DFT results

S3 Sb4 Se3 (space group #31) was studied in SevenNet-0+D3(BJ) (machine-learned potential) (remark: without LO-TO splitting), where its highest zone-center phonon frequency equals 267 cm⁻¹.

Within PBE+D3(BJ), SnPtS2Se2 (space group Pm) (remark: without LO-TO splitting) is found to have a highest zone-center phonon frequency of 308 cm⁻¹.

Within MACE-MPA-0 (machine-learned potential), C1 O1 Ti2 (space group #166) (remark: without LO-TO splitting) is found to have a highest zone-center phonon frequency of 556 cm⁻¹.

Be1 Cd2 S1 Se2 (space group #44) was studied in PET-OMat-S (machine-learned potential) (remark: without LO-TO splitting), where its highest zone-center phonon frequency equals 464 cm⁻¹.

Within GGA-PBE, Bi2 In2 Ni3 (space group #12) (remark: without LO-TO splitting) is found to have a highest zone-center phonon frequency of 201 cm⁻¹.

Mo1 W6 (space group #12) was studied in PET-OMat-S (machine-learned potential) (remark: without LO-TO splitting), where its highest zone-center phonon frequency equals 231 cm⁻¹.

Within PET-OMAD-S (machine-learned potential), Ge1 S1 Se1 Sn1 (space group #160) (remark: without LO-TO splitting) is found to have a highest zone-center phonon frequency of 219 cm⁻¹.

Within GGA-PBEsol, Cr1 Si4 W1 (space group #12) (remark: without LO-TO splitting) is found to have a highest zone-center phonon frequency of 471 cm⁻¹.

Within PET-OMAD-S (machine-learned potential), Cd2 Mg1 S4 Zn1 (space group #156) (remark: without LO-TO splitting) is found to have a highest zone-center phonon frequency of 368 cm⁻¹.

Cd1 Hg4 Te5 (space group #119) was studied in GGA-PBE (remark: without LO-TO splitting), where its highest zone-center phonon frequency equals 137 cm⁻¹. In experiments on Hg0.8Cd0.2Te (alloy, F-43m), the highest zone-centre phonon is 151.5 cm⁻¹ (film, 300 K, far-infrared reflectivity).

Within SevenNet-l3i5 (machine-learned potential), Co3 Pd1 (space group #44) (remark: without LO-TO splitting) is found to have a highest zone-center phonon frequency of 278 cm⁻¹.

Within GGA-PBEsol, Al2 As2 In1 Sb1 (space group #44) (remark: without LO-TO splitting) is found to have a highest zone-center phonon frequency of 349 cm⁻¹.

Nb3 Ru4 Ta1 (space group #65) was studied in PET-MAD-S 1.6 (machine-learned potential) (remark: without LO-TO splitting), where its highest zone-center phonon frequency equals 251 cm⁻¹.

C1 Hf3 N2 (space group #139) was studied in GGA-PBE (remark: without LO-TO splitting), where its highest zone-center phonon frequency equals 563 cm⁻¹.

Within MACE-MPA-0 (machine-learned potential), N3 Ti2 Zr1 (space group #71) (remark: without LO-TO splitting) is found to have a highest zone-center phonon frequency of 543 cm⁻¹.

Al3 Co1 Ti2 (space group #99) was studied in MACE-MPA-0 (machine-learned potential) (remark: without LO-TO splitting), where its highest zone-center phonon frequency equals 373 cm⁻¹.

Within GGA-PBEsol, Al1 As2 Ga2 Sb1 (space group #44) (remark: without LO-TO splitting) is found to have a highest zone-center phonon frequency of 355 cm⁻¹.

Within GGA-PBEsol, C1 Nb1 Ta1 (space group #156) (remark: without LO-TO splitting) is found to have a highest zone-center phonon frequency of 653 cm⁻¹.

NbNiSi (space group P42/mmc) was studied in MACE-MPA-0 (machine-learned potential) (remark: without LO-TO splitting), where its highest zone-center phonon frequency equals 245 cm⁻¹.

Co1 Pt1 Si4 (space group #166) was studied in SevenNet-l3i5 (machine-learned potential) (remark: without LO-TO splitting), where its highest zone-center phonon frequency equals 380 cm⁻¹.

Within GGA-PBE, Ge1 Si1 W1 (space group #107) (remark: without LO-TO splitting) is found to have a highest zone-center phonon frequency of 360 cm⁻¹.

C1 N2 Ta1 W2 (space group #38) was studied in GGA-PBE (remark: without LO-TO splitting), where its highest zone-center phonon frequency equals 640 cm⁻¹.

Within GGA-PBE, Mn1 Nb1 (space group #166) (remark: without LO-TO splitting) is found to have a highest zone-center phonon frequency of 233 cm⁻¹.

Co1 Ge1 Ir1 Si1 (space group #4) was studied in GGA-PBEsol (remark: without LO-TO splitting), where its highest zone-center phonon frequency equals 390 cm⁻¹.